{"formula": "La4Sb2N2Se", "sg": "C2/m", "xc": "r2SCAN+rVV10", "EFG Vzz (Sb) [×10²¹ V/m²]": 43.7, "EFG asymmetry (Sb)": 0.02, "magnitude of the Sb quadrupole coupling constant [MHz]": 574, "maximum antimony nuclear quadrupole resonance (NQR) frequency [MHz]": 172, "EFG Vzz (N) [×10²¹ V/m²]": -1.09, "EFG asymmetry (N)": 0.37}
{"formula": "CaAu2Zn3", "sg": "P6/mmm", "xc": "r2SCAN", "optical absorption per unit volume of a small spherical particle in water between 400 and 700 nm [μm²/μm³]": 28, "optical absorption per unit volume of a small spherical particle in water between 700 and 1350 nm [μm²/μm³]": 2.7}
{"formula": "Al4MnLa", "sg": "Pmma", "xc": "r2SCAN", "EFG Vzz (La) [×10²¹ V/m²]": -4.18, "EFG asymmetry (La)": 0.40, "magnitude of the La quadrupole coupling constant [MHz]": 20.8, "maximum lanthanum nuclear quadrupole resonance (NQR) frequency [MHz]": 4.39, "EFG Vzz (Mn) [×10²¹ V/m²]": 2.85, "EFG asymmetry (Mn)": 0.18}
{"formula": "ordered Sn0.5Ge0.5Te", "sg": "R3m", "xc": "r2SCAN", "electronic band gap at the r2SCAN level without SOC [eV]": 0.16}
{"formula": "Zn4Ru2Y3", "sg": "C2/m", "xc": "r2SCAN", "DOS(EF) [per eV per atom]": 0.45}
{"formula": "Cu2Pt3Sc2", "sg": "C2/m", "xc": "r2SCAN", "ρλ figure of merit along the worst transport axis [×10⁻¹⁶ Ω m²]": 17.6}
{"formula": "Ni3Se4", "sg": "P-1", "xc": "HSE06", "calculated Eg [eV]": 0.0, "observed": "Ni3Se4 (C2/m): band gap 0 eV (metallic, no gap)"}
{"formula": "ZnCu5Zr6", "sg": "Immm", "xc": "r2SCAN", "avg. Bader charge (Zr) [e]": 1.24, "avg. Bader charge (Cu) [e]": -1.27, "avg. Bader charge (Zn) [e]": -1.09}
{"formula": "YNi3Zn2", "sg": "Cmmm", "xc": "r2SCAN", "optical absorption per unit volume of a small spherical particle in water between 400 and 700 nm [μm²/μm³]": 20, "optical absorption per unit volume of a small spherical particle in water between 700 and 1350 nm [μm²/μm³]": 5.0}
{"formula": "MnPdVSe4", "sg": "Cm", "xc": "r2SCAN", "log-log slope of magnetic moment versus volume": 0.42, "bulk modulus under hydrostatic loading [GPa]": 58.6}
{"formula": "La2Ni2Si", "sg": "Immm", "xc": "r2SCAN", "incompressibility [GPa]": 71}
{"formula": "V2C", "sg": "Pbcn", "xc": "r2SCAN", "reflectance at a wavelength of 450 nm [%]": 53, "reflectance at a wavelength of 550 nm [%]": 56, "reflectance at a wavelength of 633 nm [%]": 57, "reflectance at a wavelength of 650 nm [%]": 57}
{"formula": "SrMn2P2O8", "sg": "P-1", "xc": "r2SCAN+U", "avg. Bader charge (Sr) [e]": 1.70, "avg. Bader charge (Mn) [e]": 1.59, "avg. Bader charge (P) [e]": 3.87, "avg. Bader charge (O) [e]": -1.58}
{"formula": "CsNBr", "sg": "P-3m1", "xc": "r2SCAN+rVV10", "distance to the convex hull [meV/atom]": 61, "E_coh [eV/atom]": 3.68, "density ρ [g/cm^3]": 3.21}
{"formula": "TlN2H6Br", "sg": "C2/c", "xc": "r2SCAN+rVV10", "EFG Vzz (Br) [×10²¹ V/m²]": 3.01, "EFG asymmetry (Br)": 0.49, "magnitude of the Br quadrupole coupling constant [MHz]": 22.4, "maximum bromine nuclear quadrupole resonance (NQR) frequency [MHz]": 11.7}
{"formula": "ZnPd2Sr2", "sg": "Immm", "xc": "r2SCAN", "elastic constant C44 [GPa]": 19.2, "elastic constant C55 [GPa]": 19.3, "elastic constant C66 [GPa]": 34.3}